Compound & Space group & Case & Method & Remark & Calculated lowest direct bandgap [eV] & measured \\
\hline
rhombohedral CdSnO₃ & - & - & PBE+D3(BJ) & - & 1.240 & band gap 3.07 eV (ilmenite) \\
SrPbTi2O6 & Pmm2 & +4.5% shear strain between [001] and [100] & HSEsol & - & 3.592 & - \\
In₃P₂As & Cc, #9 & - & HSE06@PBE & - & 0.960 & - \\
rutile-type SiO₂ & - & - & HSE03 & - & 6.952 & optical gap 8.75 eV (single crystal, 290 K, optical absorption threshold) \\
beta′-MoO₃ & P2₁/c, #14 & -0.5% biaxial strain parallel to (001) & DFT (r2SCAN) & - & 2.013 & MoO3 (orthorhombic alpha-MoO3, Pnma): smallest direct gap 3.2 eV (nanostructure, diffuse reflectance spectroscopy) \\
TiO₂ & P6₂22, #180 & - & DFT-PBEsol & - & 3.337 & TiO2 (anatase, I41/amd): smallest direct gap 3.5 eV \\
wurtzite GaAs & P6₃mc, #186 & -1.5% biaxial strain parallel to (0001) & DFT-PBE & - & 0.259 & unstrained GaAs (zincblende, F-43m): band gap 1.43 eV \\
oldhamite (CaS) & - & sheared by +6.75% between the [110] and [001] axes & GW (G0W0 from PBE) & - & 4.858 & unstrained CaS (NaCl structure, Fm-3m): smallest direct gap 5.34 eV (2 K, at X) \\
GeS & - & sheet, +1.6% uniaxial strain in its plane, at right angles to a shortest lattice vector, other dimensions held & DFT-PBE & - & 1.552 & - \\
InAlO₃ & P6₃/mmc, #194 & constrained to the InGaO₃ lattice & hybrid DFT (HSE06) & - & 3.857 & - \\
BaCaTi2O6 & Imm2 & - & DFT-PBE & - & 2.249 & - \\
ScInN₂ & P4/mmm, #123 & - & DFT-PBEsol & - & 0.613 & - \\
In₂Ga₂Se₃Te & P3m1, #156 & -2.4% biaxial strain parallel to (0001) & PBE0@PBE & - & 2.109 & - \\
AsSbCl3I3 & P3 & - & HSE06@PBE & - & 3.339 & - \\
Sr₂ZrHfO₆ & Pmm2, #25 & constrained to the Sr₂ZrTiO₆ lattice & WC & - & 3.900 & - \\
NaLaTi2O6 & Pmm2 & at 10 GPa & HSEsol & - & 3.760 & - \\
SnO2 & P6222 & - & hybrid DFT (HSE06) & - & 3.743 & SnO2 (tetragonal, P42/mnm): band gap 3.54 eV (300 K) \\
ReNCl₄ & I4, #79 & [001] axis strained uniaxially by +2.4% & HSE06@PBE & - & 2.306 & - \\
Cu₂InScO₄ & P-3m1, #164 & - & HSEsol & - & 2.784 & - \\
SiGe5P8 & Pm & - & hybrid DFT (HSE06) & - & 0.310 & - \\
HfPtSe₄ & P2/m, #10 & - & TPSS & doubtful: the gap is so narrow that the bands may be crossed or inverted & 0.651 & - \\
Mg₅Zn₃S₄Se₄ & Cm, #8 & constrained to the Cd₅Zn₃S₄Se₄ lattice & HSE06+D3(BJ) & - & 2.790 & - \\
Sc₂InAlO₆ & R3, #146 & pressure: 6 GPa & GW (G0W0 from PBEsol) & - & 5.840 & - \\
GeTe & P6₃mc, #186 & - & GW (G0W0 from LDA) & - & 1.218 & - \\